Formula  Space group  Theory  Theoretical widest gap in the density of states around EF [eV]  Theoretical energy separation between the highest filled and lowest empty states [eV]  experiment
layered perovskite distrontium titanate  -  B3LYP  3.768  3.768  band gap 3.52 eV (powder, 295 K, diffuse reflectance)
Ga4Al4NP7  P1  HISS  1.402  1.402  -